PET-OMat-S (machine-learned potential) predicts that Mg4RhNiAuAg (No. 166) (2 + 2 superlattice) has a bulk modulus of 85 GPa.

PET-OMat-S (machine-learned potential) gives RuWCo2 (No. 10) (4 + 4 superlattice) a bulk modulus of 250 GPa.

PET-OMat-S (machine-learned potential) predicts that La2VWN4 (No. 123) (1 + 1 superlattice) has a bulk modulus of 169 GPa.

EAM (force field) predicts that Fe2Pt3Co (No. 123) has a bulk modulus of 220 GPa.

r2SCAN meta-GGA predicts that marcasite-type RuN2 has a bulk modulus of 310 GPa. Experimentally, it has a bulk modulus of 330 GPa (equation of state).

PET-OMat-S (machine-learned potential) gives Ta4Al3Si3 (No. 13) (2 + 2 superlattice) a bulk modulus of 152 GPa.

PET-MAD-S 1.6 (machine-learned potential) gives Pd3Cu2Sb (Cmmm) a bulk modulus of 129 GPa.

MACE-MPA-0 (machine-learned potential) gives ZrSnGe2O8 (No. 65) (1 + 1 superlattice) a bulk modulus of 193 GPa.

PET-OMAD-S (machine-learned potential) gives Y4CdPdAg2 (No. 123) (1 + 1 superlattice) a bulk modulus of 73 GPa.

SevenNet-0 (machine-learned potential) predicts that Zr8TeSe2S (No. 10) (2 + 2 superlattice) has a bulk modulus of 108 GPa.

SevenNet-0 (machine-learned potential) predicts that CoSnPb (P4/nbm) (2 + 2 superlattice) has a bulk modulus of 78 GPa.

MACE-MPA-0 (machine-learned potential) gives Pt2Pd2Fe3Co3 (No. 25) (1 + 1 superlattice) a bulk modulus of 174 GPa.

PET-OMat-S (machine-learned potential) predicts that Sr2Ni2Cu2SiGe (No. 156) (1 + 1 superlattice) has a bulk modulus of 65 GPa.

PET-OMAD-S (machine-learned potential) predicts that MgZn3Hg2Te2Se4 (No. 8) has a bulk modulus of 50 GPa.

SevenNet-l3i5 (machine-learned potential) gives ordered Hf1.5Zr1.5N (No. 148) (2 + 2 superlattice) a bulk modulus of 135 GPa.

PET-OMAD-S+D3(BJ) (machine-learned potential) predicts that CsKAu2Cl8 (No. 2) (2 + 2 superlattice) has a bulk modulus of 15 GPa.

SevenNet-0 (machine-learned potential) predicts that TaPdPtNi (P4/nmm) (1 + 1 superlattice) has a bulk modulus of 206 GPa.

PET-OMat-S (machine-learned potential) gives ScGaGeTe (No. 10) (1 + 1 superlattice) a bulk modulus of 53 GPa.

PET-OMAD-S (machine-learned potential) gives Nb5V5Pd2 (No. 51) (2 + 2 superlattice) a bulk modulus of 172 GPa.

PET-OMat-S (machine-learned potential) gives VFeNiPt (No. 123) (1 + 1 superlattice) a bulk modulus of 210 GPa.

PET-MAD-S 1.6 (machine-learned potential) gives SrInBi2 (No. 123) a bulk modulus of 39 GPa.

PET-OMAD-S+D3(BJ) (machine-learned potential) gives Al2SeSBrCl (Pm) (1 + 1 superlattice) a bulk modulus of 28 GPa.

PET-MAD-S 1.6 (machine-learned potential) gives BaCa2Zn2In2 (No. 166) a bulk modulus of 32 GPa.

DFT (PBEsol) predicts that CuAu-type CuInSe2 has a bulk modulus of 64 GPa. As measured, CuInSe2 (I-42d) has a bulk modulus of 75 GPa.

r2SCAN meta-GGA gives Heusler TaCo2Al a bulk modulus of 214 GPa.

SevenNet-l3i5 (machine-learned potential) gives MgLuAu2Zn2 (No. 164) a bulk modulus of 81 GPa.

DFT (PBEsol) predicts that Hf2TaNbCr8 (No. 115) (1 + 1 superlattice) has a bulk modulus of 230 GPa.

SevenNet-l3i5 (machine-learned potential) predicts that Fe3CoAl2In2 (No. 99) (2 + 2 superlattice) has a bulk modulus of 155 GPa.

MACE-MPA-0 (machine-learned potential) gives Ti2Cu5Ni5 (No. 51) (2 + 2 superlattice) a bulk modulus of 162 GPa.

MACE-MPA-0 (machine-learned potential) gives Mn2Co2SiGe (No. 187) (1 + 1 superlattice) a bulk modulus of 145 GPa.

SevenNet-0+D3(BJ) (machine-learned potential) predicts that CuBSeS (No. 24) (1 + 1 superlattice) has a bulk modulus of 107 GPa.

r2SCAN meta-GGA gives NaLaNiCuAs2 (No. 156) (1 + 1 superlattice) a bulk modulus of 56 GPa.